In the lab, Cu2Te2O5Cl2 (P-4) shows an ordered moment of 0.88 μB (single crystal, for Cu, 2 K, single-crystal neutron diffraction with polarimetry). HSE06 gives Cu2Te2O5Cl2 in P-4 (remark: not the ground state) a computed gap between filled and empty levels of 3.059 eV and a largest spin moment on one atom of 0.735 μB.